La$_4$Sb$_2$TeS (Imma) by r²SCAN+rVV10 → 5d-projected local density of states at the Fermi level per eV per lanthanum atom 0.58, 4f-projected local density of states at the Fermi level per eV per lanthanum atom 0.11, 5s-projected local density of states at the Fermi level per eV per antimony atom 0.002, 5p-projected local density of states at the Fermi level per eV per antimony atom 0.090, 5s-projected local density of states at the Fermi level per eV per tellurium atom 0.004, 5p-projected local density of states at the Fermi level per eV per tellurium atom 0.059
Ti2In3 (P4/m) by r2SCAN → stiffness coefficient c$_{11}$ 149 GPa, stiffness coefficient c$_{12}$ 55.0 GPa, stiffness coefficient c$_{13}$ 59.8 GPa, stiffness coefficient c$_{33}$ 140 GPa, stiffness coefficient c$_{44}$ 67.2 GPa, stiffness coefficient c$_{66}$ 48.6 GPa
Cd4GeS6 (Cc) by HSE06 → calculated minimum direct energy gap 2.43 eV, calculated electronic band gap E$_g$ with SOC included 2.43 eV; vs experiment: band gap 2.49 eV (single crystal, direct, photocurrent quantum yield spectra)
Ce3PN5 (I4/mcm) by r2SCAN → average electron effective mass 8.30 m0
Co$_5$Pt$_2$ (C2/m) by r2SCAN → E$_f$ -0.07 eV atom⁻¹
Cu$_8$As (I4/mmm) by r2SCAN → real part of the dielectric function at 633 nm -11, imaginary part of the relative permittivity at 633 nm 11
Ba$_3$Bi$_2$O$_7$ (I4/mmm) by r2SCAN → interband imaginary permittivity ε″ at 3 eV 1.9, interband imaginary permittivity ε″ at 5 eV 3.1
Ba$_2$AmMoO$_6$ (C2/m) by r²SCAN+U → average Ba Bader charge 1.58 e, average Am Bader charge 2.09 e, average Mo Bader charge 2.57 e, average O Bader charge -1.30 e
SrCuSi (P-6m2) by r2SCAN → shear modulus μ 29.5 GPa, Young's modulus (Y) 76.6 GPa, transverse contraction ratio 0.30, volumetric mass density 4.39 g/cm³, K 62.1 GPa, universal elastic anisotropy index 0.23
Ba$_9$In$_4$H (I4/m) by r2SCAN → average Bader volume of Ba 36.3 Å^3, average Bader volume of In 61.7 Å^3, average Bader volume of H 15.6 Å^3
γ''-NbNi$_3$ by r2SCAN → shortest Nb–Ni bond length 2.55 Å, smallest nickel–nickel separation d$_{min}$ 2.55 Å
Sr$_2$CmRuO$_6$ (P2$_1$/c) by r2SCAN → shortest Ru–O bond length 1.96 Å, Cm–O nearest-neighbor distance 2.28 Å, shortest Sr–O bond length 2.53 Å
C$_{14}$H$_{14}$N$_2$O$_2$S$_2$ (P$\bar{1}$) by HSE06 → calculated E$_{gap}$ 3.95 eV
(NH$_4$)$_2$Cd$_3$(SO$_4$)$_3$(OH)$_2$·2H$_2$O (Cmc2$_1$) by r²SCAN+rVV10 → in-plane conduction-band effective mass 0.51 m0, conduction-band density-of-states effective mass 0.55 m0, effective conduction band density of states (300 K) 1e+19 cm⁻³, energy of the next conduction band above the lowest one 1.45 eV, hole effective mass 11 m0, in-plane hole effective mass 11 m0
tetragonal LiMnO$_2$ (I4$_1$/amd) by HSE06 → maximum magnitude of the atomic-sphere moment μ(Mn) 3.30 μB; vs experiment: LiMnO2 (Pmmn): ordered moment 3.69 μB (for Mn, 11 K, neutron powder diffraction)
LiPuSbS$_4$ (Imma) by r²SCAN+rVV10 → E$_f$ -1.17 eV atom⁻¹
CuAlI$_2$Cl$_2$ (C2) by r²SCAN+rVV10 → shortest Al–Cl bond length 2.17 Å, shortest Cu–Cl bond length 2.37 Å, shortest Al–I bond length 2.54 Å
MnO(SO$_4$) (P$\bar{1}$) by r²SCAN+U → spacing between the uppermost valence band and the next one of like spin 0.04 eV
monoclinic Gd$_2$O$_3$ (C2/m) by r2SCAN → ratio of bulk to shear moduli (K/G) 2.36, longitudinal elastic wave velocity (v$_l$) 5.23 km s⁻¹, shear sound velocity 2.72 km s⁻¹, average sound velocity 3.05 km s⁻¹, Debye temp. 372 K, minimum lattice contribution to the thermal conductivity 1.0 W m-1 K-1; vs experiment: Debye temperature 362 K (polycrystal, from elastic constants, sonic resonance)
LaPdPt2Ga2 (Cmmm) by r2SCAN → Fermi-level density of states 0.38 per eV per atom
Ag$_6$BiCl$_{12}$ (R$\bar{3}$) by r²SCAN+rVV10 → average volume per atom 26.8 Å³/atom
Ba$_2$ScInO$_6$ (Fm$\bar{3}$m) by r2SCAN → zz component of the Ba electric-field-gradient tensor in its principal axis system 0.00 ×10²¹ V/m², zz component of the Sc electric-field-gradient tensor in its principal axis system 0.00 ×10²¹ V/m², zz component of the In electric-field-gradient tensor in its principal axis system 0.00 ×10²¹ V/m², zz component of the O electric-field-gradient tensor in its principal axis system 2.23 ×10²¹ V/m², oxygen electric field gradient (EFG) asymmetry parameter 0.00, magnitude of the O quadrupole coupling constant 1.38 MHz
LaY$_4$Se$_5$ (C2/m) by r2SCAN → shear modulus μ 35.3 GPa, Young's modulus (Y) 92.4 GPa, transverse contraction ratio 0.31, volumetric mass density 5.96 g/cm³, K 80.8 GPa, universal elastic anisotropy index 3.8
Sr$_3$In$_9$Al$_2$ (Immm) by r2SCAN → 4d-projected local density of states at the Fermi level per eV per strontium atom 0.35, 5s-projected local density of states at the Fermi level per eV per indium atom 0.080, 5p-projected local density of states at the Fermi level per eV per indium atom 0.27, 3p-projected local density of states at the Fermi level per eV per aluminum atom 0.25